cubic CsFeO2 by DFT (LDA) (remark: not the ground state) => electronic DOS in a window of about ±0.2 eV centered on the Fermi energy 0.720 states/eV per atom, spin polarisation of the electronic states near the Fermi level -32.97 %, highest spin magnetic moment among all atomic sites 2.425 μB [measured: CsFeO2 (Pbca): ordered moment 3.9 μB (for Fe, neutron powder diffraction)]
LuNi4Ga2Al (space group R-3m, No. 166) by SG4 => electronic DOS in a window of about ±0.2 eV centered on the Fermi energy 0.484 states/eV per atom
Mo2Ag3Co3 (space group Amm2, No. 38), -1.5% [010] uniaxial strain by DFT (r2SCAN) => electronic DOS in a window of about ±0.2 eV centered on the Fermi energy 0.667 states/eV per atom, spin polarisation of the electronic states near the Fermi level 27.97 %, highest spin magnetic moment among all atomic sites 1.553 μB
HfGe2 (space group P6/mmm, No. 191) by WC => electronic DOS in a window of about ±0.2 eV centered on the Fermi energy 0.511 states/eV per atom, mean Fermi speed 7.045 10⁵ m/s
CaMnAlIn2 (space group P4/mmm), on the lattice of BaMnAlIn2 by PBEsol+SOC (remark: doubtful: the run may have ended in a false, metastable or unconverged electronic or spin state) => electronic DOS in a window of about ±0.2 eV centered on the Fermi energy 0.705 states/eV per atom, highest spin magnetic moment among all atomic sites 1.399 μB, max. abs. orbital moment on a single atom 0.019 μB
Ta4RhFe3 (space group P4/mmm, No. 123) by r2SCAN+rVV10 => electronic DOS in a window of about ±0.2 eV centered on the Fermi energy 0.781 states/eV per atom, spin polarisation of the electronic states near the Fermi level 37.88 %, highest spin magnetic moment among all atomic sites 1.890 μB
MnFe4Pd2Ni (space group P4/mmm, No. 123), +2.4% [100] uniaxial strain by DFT (PBEsol) => electronic DOS in a window of about ±0.2 eV centered on the Fermi energy 0.850 states/eV per atom, spin polarisation of the electronic states near the Fermi level -14.17 %, highest spin magnetic moment among all atomic sites 2.918 μB, total energy per atom referenced to zero strain 4.754 meV per atom, uniaxial stress σ (positive in tension) 4.949 GPa
VGaS2 (space group R-3m, No. 166) by DFT (r2SCAN) => electronic DOS in a window of about ±0.2 eV centered on the Fermi energy 0.505 states/eV per atom, mean Fermi speed 4.464 10⁵ m/s
Au5In2Sn2 (space group P-3m1, No. 164), 0.5 GPa by BEEF-vdW (remark: doubtful) => electronic DOS in a window of about ±0.2 eV centered on the Fermi energy 0.351 states/eV per atom
CoPt3Ni2Ta3 (space group Imm2, No. 44) by DFT (r2SCAN) => electronic DOS in a window of about ±0.2 eV centered on the Fermi energy 0.881 states/eV per atom, spin polarisation of the electronic states near the Fermi level -22.08 %, highest spin magnetic moment among all atomic sites 1.925 μB
Sb2AsBi (space group I-42d, No. 122) by DFT (PBEsol) (remark: doubtful) => electronic DOS in a window of about ±0.2 eV centered on the Fermi energy 0.582 states/eV per atom
BaCrS2 (space group P4/nmm, No. 129), +1.5% equibiaxial strain in (001) by DFT (r2SCAN) => electronic DOS in a window of about ±0.2 eV centered on the Fermi energy 0.139 states/eV per atom, spin polarisation of the electronic states near the Fermi level 100 %, highest spin magnetic moment among all atomic sites 3.321 μB
ScTe (space group P63/mmc, No. 194) by DFT (r2SCAN) => electronic DOS in a window of about ±0.2 eV centered on the Fermi energy 0.599 states/eV per atom
V3PbC (space group Cmcm), on the lattice of V3GeC by DFT (PBEsol) => electronic DOS in a window of about ±0.2 eV centered on the Fermi energy 0.697 states/eV per atom
Ca2Co2Cu (space group Immm, No. 71) by hybrid DFT (HSE06) => electronic DOS in a window of about ±0.2 eV centered on the Fermi energy 0.461 states/eV per atom, spin polarisation of the electronic states near the Fermi level -23.88 %, highest spin magnetic moment among all atomic sites 1.921 μB
shandite-type Rh3Pb2S2, -1.6% equibiaxial strain in (0001) by TPSS => electronic DOS in a window of about ±0.2 eV centered on the Fermi energy 0.482 states/eV per atom
MnCo3 (space group P63/mmc, No. 194) by DFT (r2SCAN) => electronic DOS in a window of about ±0.2 eV centered on the Fermi energy 0.866 states/eV per atom, spin polarisation of the electronic states near the Fermi level -65.25 %, highest spin magnetic moment among all atomic sites 3.442 μB [measured: Co0.75Mn0.25 (alloy, Fm-3m): ordered moment 0.6 μB (for Co, average moment)]
Ga3AsTe3 (space group R3m, No. 160) by DFT (PBEsol) => electronic DOS in a window of about ±0.2 eV centered on the Fermi energy 0.269 states/eV per atom
In4Bi3Sb (space group I4mm, No. 107) by DFT (LDA) => electronic DOS in a window of about ±0.2 eV centered on the Fermi energy 0.250 states/eV per atom
V6NiGe (space group Pm-3, No. 200) by DFT (r2SCAN) => electronic DOS in a window of about ±0.2 eV centered on the Fermi energy 1.018 states/eV per atom, spin polarisation of the electronic states near the Fermi level 24.64 %, highest spin magnetic moment among all atomic sites 0.395 μB
Ni2CuSn (space group P4/mmm, No. 123) by DFT (LDA) => electronic DOS in a window of about ±0.2 eV centered on the Fermi energy 0.533 states/eV per atom, mean Fermi speed 4.745 10⁵ m/s
Pd3Sn (space group P63/mmc, No. 194) by SCAN+rVV10 => electronic DOS in a window of about ±0.2 eV centered on the Fermi energy 0.326 states/eV per atom
CS2 (space group P63/mmc, No. 194) by mTASK => electronic DOS in a window of about ±0.2 eV centered on the Fermi energy 0.453 states/eV per atom
NbZrSTe3 (space group P3m1, No. 156), lattice fixed to that of NbPtSTe3 by HISS => electronic DOS in a window of about ±0.2 eV centered on the Fermi energy 0.531 states/eV per atom
CePtIn2 (space group Cmcm) by DFT (r2SCAN) (remark: doubtful: the average over energy may be far from the value at the Fermi level itself, and can even change the other way) => electronic DOS in a window of about ±0.2 eV centered on the Fermi energy 1.609 states/eV per atom
PtVMoSe6 (space group Cm, No. 8) by rev-vdW-DF2 => electronic DOS in a window of about ±0.2 eV centered on the Fermi energy 0.308 states/eV per atom
CsCl-type FeAl, uniaxial ε_[110] = +2%, ε⊥ = 0 by DFT (PBEsol) => electronic DOS in a window of about ±0.2 eV centered on the Fermi energy 1.122 states/eV per atom, mean Fermi speed 3.069 10⁵ m/s, spin polarisation of the electronic states near the Fermi level -74.88 %, highest spin magnetic moment among all atomic sites 0.746 μB, total energy per atom referenced to zero strain 5.017 meV per atom, uniaxial stress σ (positive in tension) 6.768 GPa [measured: unstrained FeAl (Pm-3m): ordered moment 0 μB (for Fe)]
NbNi4 (space group I4/m) by DFT (PBEsol) => electronic DOS in a window of about ±0.2 eV centered on the Fermi energy 1.180 states/eV per atom, Hill shear modulus 81.53 GPa, Young's modulus (Voigt–Reuss–Hill average) 218.8 GPa, elastic stiffness coefficient c11 318.7 GPa, elastic stiffness coefficient c12 175.5 GPa, elastic stiffness coefficient c13 197.4 GPa
NiTe2 (space group P63/mmc, No. 194) by DFT (r2SCAN) => electronic DOS in a window of about ±0.2 eV centered on the Fermi energy 0.530 states/eV per atom
Co4PdNi (space group Amm2, No. 38) by DFT (r2SCAN) => electronic DOS in a window of about ±0.2 eV centered on the Fermi energy 0.873 states/eV per atom, spin polarisation of the electronic states near the Fermi level -69.16 %, highest spin magnetic moment among all atomic sites 1.949 μB
Sc5RhPt4 (space group P4/mmm, No. 123) by DFT (r2SCAN) => electronic DOS in a window of about ±0.2 eV centered on the Fermi energy 0.499 states/eV per atom
NbSnS2Se2 (space group P-3m1, No. 164), biaxially strained by +1% in the (0001) plane, cell otherwise fixed by HSE06+D3(BJ) => electronic DOS in a window of about ±0.2 eV centered on the Fermi energy 0.290 states/eV per atom